DFT results

Crystal; Space group; Case; Functional; Remark; Result; experimental value
WMoSeTe3; Pm; -; LDA; doubtful: it includes the strain energy of another functional's geometry; ΔEf -0.23 eV per atom; -
YBi2SbS6; Cm; S-site Br (Br_S) (site 4 of 6), doped with 8.33% bromine; PBE+D3(BJ); -; "computed largest gap near EF 0.877 eV; computed E_LUMO − E_HOMO 0.000 eV"; -
CdHgTe2 (11-20) surface; P3m1; film 11.5 angstroms in thickness; r²SCAN; -; E_vac − E_CBM 4.15 eV; -
NbWTi2O8; Immm; -; GGA-PBEsol; -; "D_calc 6.359 g/cm³; average nearest-neighbor distance 1.973 angstrom; unit cell dimension a 5.800 angstrom; lattice constant b 6.619 angstrom; c-axis length 6.808 angstrom; average distance d_avg from W to the 6 nearest atoms 1.991 angstrom"; -
rock-salt InTe (0 0 1) surface; -; film 15.4 angstroms in thickness; GGA-PBEsol; doubtful; surface energy per unit area 0.30 J m-2; -
Ga3AlP3As; R3m; neutral Ga vacancy (V_Ga) (site 2 of 3), 32-atom host supercell; GGA-PBEsol; -; "mean radial displacement of the defect's first coordination shell (positive outward) -0.238 angstrom; displacement d_max of the most displaced host atom 0.267 angstrom"; -
cubic BAs (1 1 0) surface; F-43m; film 21.9 angstroms in thickness; PBE+D3(BJ); -; IP 4.99 eV; -
HfZr3O8; I-42m; Zr-site Ta (Ta_Zr) (site 1 of 2), 1 in every 12 substituted; GGA-PBEsol; doubtful: the moment doesn't fit the electron count, so bands are partly filled on this k-mesh; "net spin magnetic moment per cell 0.777 Bohr magnetons; maximum site-projected spin moment 0.260 Bohr magnetons"; -
C14 HfAl2 (10-10) surface; -; film 4.5 angstroms in thickness; r²SCAN; -; surface energy per unit area 1.84 J m-2; -
Pt3S2Se4 (0 1 0) surface; C2/m; film 5.6 angstroms in thickness; GGA-PBEsol; -; work function φ 5.38 eV; -
InBP2; R3m; In-site Si (Si_In), 1 in every 7 substituted; LDA; doubtful; N(E) within ~0.4 eV of EF 0.148 states/eV per atom; -
rock-salt TiC (0 0 1) surface; Fm-3m; film 17.2 angstroms in thickness; GGA-PBEsol; -; work function φ 4.60 eV; work function = 3.8 eV ((001) face, experiment quoted from Oshima et al.)
PtAgCuZn; Pmm2; neutral Ag-on-Zn antisite, 32-atom cell; r²SCAN+SOC; -; N(E) within ~0.4 eV of EF 0.310 states/eV per atom; -
rutile SnO2 (1 0 0) surface; -; film 9.5 angstroms in thickness; HSE06@PBE; -; E_vac − E_CBM 6.32 eV; SnO2 (P42/mnm): electron affinity = 4.3 eV
LuAl3O6; R3; -; PBE+D3(BJ); -; "computed largest gap near EF 5.124 eV; computed E_LUMO − E_HOMO 5.124 eV"; -
Li2TaNbO6; R3; neutral Li vacancy (V_Li) (site 2 of 2), 40-atom host supercell; PW91; -; "computed largest gap near EF 3.139 eV; computed E_LUMO − E_HOMO 0.000 eV"; -